DFT results

| crystal | symmetry | case | theory | calculated smallest direct gap [eV] | experiment |
|---|---|---|---|---|---|
| La2Zn3Sb4 | P-43m | at 1 GPa | HSE06 | 1.496 | - |
| BiTeCl | P63mc | - | PBE0 | 2.399 | band gap 0.77 eV (an absorption edge that doping may raise slightly, at 5 K, by infrared transmission, on thin flakes) |
| LaPbAlTiO6 | P42/mmc | - | mBJ | 2.614 | - |
| defect chalcopyrite HgAl2Te4 | - | - | PBE | 1.100 | - |